formula	space group	case	theory	remark	result	measured
Mn6FeNi7	#123	-	PET-OMat-S (machine-learned potential)	-	atomic volume 12 Å^3/atom	-
HfVS4	-	sheet, +1.6% uniaxial strain in its plane, at right angles to a shortest lattice vector	GGA-PBEsol	-	average DOS within approximately ±0.2 eV of the Fermi level 0.456 states/eV per atom; spin polarization near the Fermi level 81.87 %; maximum local spin moment 0.987 Bohr magnetons; E(ε) − E(0) 1.771 meV atom⁻¹; uniaxial stress (tension positive) 1.165 N/m	-
gallium monophosphide	-	freestanding sheet	GGA-PBE	-	theoretical min. direct gap 2.025 eV	-
WMoS2Te2	#187	-	PET-OMat-S+D3(BJ) (machine-learned potential)	-	lowest zone-centre optic mode frequency (negative when imaginary) 30.63 cm-1	-
GePtS2Se2	P3m1	-1.5% biaxial strain in the (0001) plane	PBE+D3(BJ)	-	atomic volume 20 Å^3/atom	-
AlInSiGeO7	#1	-	GGA-PBE	doubtful	orientationally averaged effective hole mass (harmonic average) 4.318 m_0	-
Ga2AlN3	#44	+2% axial strain in the [010] direction	GGA-PBEsol	-	electron effective mass m* 0.21 m_0	-
Li4BN2Cl	#123	-	GGA-PBEsol	-	electron effective mass m* 0.93 m_0	-
NbMo2ReS8	-	sheet, +1% biaxial strain in its plane	GGA-PBEsol	-	ionization energy 5.6 eV	-
Mn3TeO6	R-3	-0.5% uniaxial strain along [11-20]	GGA-PBEsol	-	atomic volume 12 Å^3/atom	unstrained Mn3TeO6 (R-3): volume = 12.11 Å³/atom (293 K, diffraction)
MoRuN2	P3m1	at 20 GPa	GGA-PBE	-	theoretical band gap Eg 0.0 eV	-
cubic pyrochlore cadmium niobate	-	at the lattice parameters of Cd2Re2O7	GGA-PBEsol	-	theoretical band gap Eg 2.0 eV	-
Cs2PbSe3	#12	at the lattice parameters of Cs2SnSe3	PBE0	-	theoretical band gap Eg 2.5 eV	-
ScZnInO4	#160	-	MACE-MPA-0+D3(BJ) (machine-learned potential)	-	bulk elastic modulus 139 GPa	-
W3Mo3Co7	#160	+2% axial strain in the [0001] direction	EAM (force field)	-	E(ε) − E(0) 3.724 meV atom⁻¹; σ (uniaxial, tension positive) 4.329 GPa	-
Ni2GeSi	#31	under biaxial strain of +2% in the (001) plane, other dimensions fixed	GGA-PBEsol	-	theoretical band gap Eg 0.0 eV	-
TaNb3Co12	Pmm2	-3.6% uniaxial strain along [010], other dimensions held	SevenNet-0 (machine-learned potential)	-	E(ε) − E(0) 16.05 meV atom⁻¹; σ (uniaxial, tension positive) -12.89 GPa	-
LaYIn2O6	#123	P = 1.5 GPa	GGA-PBEsol	-	atomic volume 14 Å^3/atom	-
NbAl5	#182	-	RPBE	-	theoretical band gap Eg 0.0 eV	-
HfSnS4	#156	-	PET-OMat-S+D3(BJ) (machine-learned potential)	-	atomic volume 22 Å^3/atom	-
In2GaN3	#8	-	LAK	-	theoretical band gap Eg 0.9 eV	-
MoSnS4	#115	at the lattice parameters of HfSnS4	LDA	-	average DOS within approximately ±0.2 eV of the Fermi level 0.898 states/eV per atom	-
Ca2YMn3O7	Pmmm	-	r²SCAN	-	maximum local spin moment 4.050 Bohr magnetons	-
Pb2CGe	#160	-	PET-OMAD-S (machine-learned potential)	without LO-TO splitting	ω_max(Γ) 442 cm-1	-
HfWO5	#31	P = 8 GPa	GGA-PBE	-	electron effective mass m* 0.67 m_0	-
B2NP	R3m	-	GGA-PBE	without LO-TO splitting	ω_max(Γ) 971 cm-1	-
MgPbZnS3	P3m1	-	GGA-PBEsol	-	atomic volume 19 Å^3/atom	-
MnNiAgAl	#99	-	GGA-PBE	-	net magnetization 0.8 μ_B/atom	-
Ag2NiGeO4	#25	under biaxial strain of +1% in the (001) plane	vdW-DF2	-	theoretical band gap Eg 0.0 eV	-
GaAlO3	#140	-	GGA-PBE	without LO-TO splitting	ω_max(Γ) 1152 cm-1	-
VNbO4	#115	-	GGA-PBEsol	-	net magnetization 0.3 μ_B/atom	-
indium(II) selenide	-	freestanding sheet, +0.5% in-plane biaxial strain	r²SCAN+D4	-	E(ε) − E(0) 0.341 meV atom⁻¹; average in-plane stress (tensile positive) 0.371 N/m	-